DFT results

compound & symmetry & system & theory & remark & B$_{0}$ [GPa] & experiment \\
\hline
MAX-phase Ti$_{2}$GeC & - & - & r2SCANh & - & 172 & bulk modulus 211 GPa (298 K, compression) \\
GdLiF$_{4}$ & I4$_{1}$/a & - & DFT-HSE06 & - & 81 & bulk modulus 76 GPa (Birch-Murnaghan fit) \\
sylvanite AuAgTe$_{4}$ & - & - & PET-OMAD, Reuss's bound at 300 K, on a structure that the potential relaxed and DFT didn't & - & 32 & bulk modulus 41.1 GPa (low-pressure monoclinic P2/c, single crystal, 300 K, high-pressure XRD) \\
hexagonal Fe$_{2}$P & - & - & rev-vdW-DF2 & - & 218 & bulk modulus 165 GPa (powder) \\
rutile-type FeF$_{2}$ & - & - & revPBE+D3 & D3 may have made this false & 94 & bulk modulus 101 GPa (rutile, ultrasonic) \\
Ni$_{2}$YB$_{2}$C & I4/mmm & r2SCAN-optimized structure & RPA & - & 183 & bulk modulus 200 GPa (298 K, compression under pressure) \\
Ti$_{3}$GeC$_{2}$ MAX phase & - & - & RPBE & - & 165 & bulk modulus 179 GPa (anvil cell compression) \\
scheelite-type WBaO$_{4}$ & - & - & revPBE+D3 & - & 56 & bulk modulus 57 GPa \\
wolframite-type TaInO$_{4}$ & - & - & optB86b-vdW & - & 176 & bulk modulus 179 GPa (wolframite) \\
hexagonal GaS & - & - & rev-vdW-DF2 & - & 33 & bulk modulus 37 GPa \\
Bi$_{5}$Ti$_{3}$Cs & P6/mmm & - & r2SCAN+D3, Reuss's bound, as under hydrostatic pressure & - & 25 & - \\
gray As & R-3m & - & optB86b-vdW & - & 49 & bulk modulus 41.2 GPa (single crystal, single-crystal X-ray diffraction in helium at room temperature) \\
alpha-Tl & - & - & rVV10 & - & 31 & bulk modulus 35.9 GPa (298 K, isothermal) \\
skutterudite CoP$_{3}$ & - & - & RPBE & - & 141 & bulk modulus 152 GPa (skutterudite) \\
L12 Cu3Au & Pm-3m & - & r2SCAN+D3 & - & 173 & bulk modulus 152 GPa \\
akimotoite (MgSiO$_{3}$) & - & - & HSE06+D3 & - & 225 & bulk modulus 212 GPa (ilmenite, adiabatic) \\
CsCl-type MgY & - & - & B3LYP & - & 43 & bulk modulus 42 GPa (Voigt average from measured stiffnesses) \\
SmAlO3 & Pnma & - & revPBE & - & 171 & bulk modulus 198 GPa (perovskite, isotropic aggregate) \\
calcite-type MgCO$_{3}$ & - & - & r2SCAN+rVV10, Reuss's bound, as under hydrostatic pressure & - & 118 & bulk modulus 114.7 GPa (Brillouin scattering) \\
cubic BaF$_{2}$ & Fm$\bar{3}$m & - & RPBE & - & 45 & bulk modulus 56.9 GPa (fluorite, single crystal, from stiffness constants) \\
BaTiSi3O9 & P-6c2 & - & r2SCAN, Reuss's bound at 300 K & - & 116 & bulk modulus 117.9 GPa (benitoite, low-pressure hexagonal, single crystal, single-crystal X-ray diffraction compression) \\
cubic MnKF$_{3}$ & - & - & r2SCAN+rVV10 & - & 73 & bulk modulus 64.9 GPa (adiabatic) \\
alpha-Cr$_{2}$O$_{3}$ & - & - & optB86b-vdW & - & 215 & bulk modulus 234 GPa \\
hP12-WB$_{2}$ & - & - & MS2 & - & 341 & bulk modulus 349 GPa (powder, ultrasonic) \\
hexagonal NiS & - & - & BEEF-vdW & - & 101 & bulk modulus 156 GPa (NiAs type, diamond-anvil powder XRD) \\
B2 AlNi & Pm$\bar{3}$m & - & PBEsol, Reuss's bound at 300 K, on the crystal relaxed again in that & - & 165 & bulk modulus 166 GPa \\
face-centered cubic Pd & - & - & r2SCAN+rVV10 & - & 196 & bulk modulus 189 GPa (isothermal) \\
sillenite-type TiBi$_{12}$O$_{20}$ & - & - & HSEsol & - & 65 & - \\
Ti2InC & P63/mmc & - & r2SCAN+D3 & - & 145 & bulk modulus 148 GPa (MAX phase) \\
pyrite-type PtSb$_{2}$ & - & - & DFT-PBEsol & - & 121 & - \\
chalcopyrite InCuTe$_{2}$ & - & - & LAK & - & 43 & bulk modulus 45.4 GPa (chalcopyrite) \\
2H-SnS$_{2}$ & - & - & vdW-DF3-opt2 & - & 36 & bulk modulus 29 GPa (berndtite, single crystal, isothermal, linear P-V fit to 5 GPa, static compression) \\